| crystal | symmetry | lab value | method | remark | calculated E_gap [eV] |
|---|---|---|---|---|---|
| PdSn4S3 | Pm | - | hybrid DFT (HSE06) | - | 0.00 |
| RbNaHfF6 | P-31c | - | hybrid DFT (HSE06) | - | 9.24 |
| SrRuO3 (SRO) | C2/c | SrRuO3 (Pnma): band gap = 0 eV (a metal, no gap) | DFT (r2SCAN) | - | 0.00 |
| Pb2NiWO6 (lead nickel tungstate) | Fm-3m | - | hybrid DFT (HSE06) | - | 3.77 |
| SrCa3Cu2O6 | Cm | - | r²SCAN+U | - | 1.69 |
| Na2PbAt4 | Cmmm | - | hybrid DFT (HSE06) | - | 2.93 |
| Pb2CuPaS5 | Cmc2_1 | - | hybrid DFT (HSE06) | - | 1.72 |
| NiFe2V3(PO4)6 | P1 | - | hybrid DFT (HSE06) | - | 1.33 |
| RaNpO3 | Imma | - | hybrid DFT (HSE06) | - | 3.64 |
| C12H8Br2MnN4 | Pnnm | - | r²SCAN+rVV10 | - | 1.66 |
| Sc4Ni2RhCu | R-3m | - | DFT (r2SCAN) | - | 0.00 |
| Na3LiPu3S8 | R-3m | - | hybrid DFT (HSE06) | - | 1.42 |
| Na2LaPuSe4 | P2/m | - | hybrid DFT (HSE06) | - | 2.45 |
| HfAg3 | P4/nmm | - | DFT (r2SCAN) | - | 0.00 |
| CePtAl5 | P4/mmm | - | DFT (r2SCAN) | - | 0.00 |
| Bi3In5O12 | Ia-3d | - | hybrid DFT (HSE06) | - | 3.63 |
| Li2GdDyF8 | I-4 | - | hybrid DFT (HSE06) | 4f levels left out | 10.10 |
| Ba4Ir6O19 | I23 | - | hybrid DFT (HSE06) | - | 0.95 |
| Fe4S5 | P4/n | - | hybrid DFT (HSE06) | - | 2.33 |
| TiV2S6 | C2/m | - | hybrid DFT (HSE06) | - | 0.14 |
| Mn2Cu5Au5 | C2/m | - | DFT (r2SCAN) | - | 0.00 |
| Y3NCl6 | P-1 | - | DFT (r2SCAN) | - | 4.15 |
| Cu9In4 | P-43m | - | DFT (r2SCAN) | - | 0.00 |
| K2CaZrSe4 | P2/m | - | hybrid DFT (HSE06) | - | 1.52 |
| BaCu6Al12 | R-3m | - | DFT (r2SCAN) | - | 0.00 |
| FeNbO4 | Pnc2 | FeNbO4 (phase not stated): band gap = 2.05 eV (indirect, photoelectrolysis quantum efficiency) | r²SCAN+U | - | 2.61 |
| monoclinic potassium hexabromotellurate | P2_1/c | optical gap = 2.17 eV (optical) | hybrid DFT (HSE06) | - | 2.76 |
| La7HgBr12 | R-3 | - | hybrid DFT (HSE06) | - | 0.14 |
| LiMnFeO4 | Imma | - | hybrid DFT (HSE06) | - | 2.26 |
| YPdAs | P63/mmc | - | hybrid DFT (HSE06) | - | 0.00 |
| MgAg3Zn4 | Immm | - | DFT (r2SCAN) | - | 0.00 |
| BaCePb | P4/nmm | - | hybrid DFT (HSE06) | - | 0.00 |